Calculated properties

DFT (PBE) run on LiNiOS [R3m, no. 160], under 4 GPa pressure finished: volume = 11.0 Å³/atom
SevenNet-l3i5 (machine-learned potential) run on Ga2InScSe6 [P-3m1, no. 164] finished: volume = 26.2 Å³/atom
DFT (PBEsol) run on LiCd5O3F5 [R3m], -1% biaxial strain in the (0001) plane finished: volume = 14.8 Å³/atom
DFT (PBEsol) run on BaHfO6SnSr [P4/nmm, no. 129] finished: volume = 13.9 Å³/atom
MACE-MPA-0 (machine-learned potential) run on ZnCdIn4O8 [F-43m] finished: volume = 13.9 Å³/atom
rigid-ion Morse (force field) run on LiNbO3-type manganese metatitanate, (0001) biaxial strain, ε = -3% finished: volume = 10.4 Å³/atom; vs observed: unstrained MnTiO3 (R-3): volume 10.89 Å³/atom (diffraction)
CHGNet 0.3.0 (machine-learned potential) run on anatase TiO2 [I41/amd] finished: volume = 11.7 Å³/atom; vs observed: volume 11.37 Å³/atom (298 K, diffraction)
DFT (PBEsol) run on C2SiTa [P3m1, no. 156], -2.4% axial strain in the [0001] direction finished: volume = 12.0 Å³/atom